LAK run on cubic SrSnO3 (Pm-3m) finished: volume = 13.7 Å³/atom; vs experimental value: SrSnO3 (Pnma): volume 13.13 Å³/atom (diffraction)
GGA-PBEsol run on orthorhombic Lu2Cu2SrPbSe6 (Amm2) finished: shear modulus (Hill average) = 16.24 GPa, Young's modulus (Hill average) = 44.44 GPa, Poisson's ratio (Hill average) = 0.368, longitudinal speed of sound in a polycrystal = 3.204 km/s, transverse speed of sound in a polycrystal = 1.462 km/s
r²SCAN run on rhombohedral Sn2Ge11Si (R3m) (remark: doubtful) finished: density of states within about 0.4 eV of the Fermi level = 0.119 states/eV per atom
r²SCAN run on Au2In2C3 (R3m) finished: volume = 16.8 Å³/atom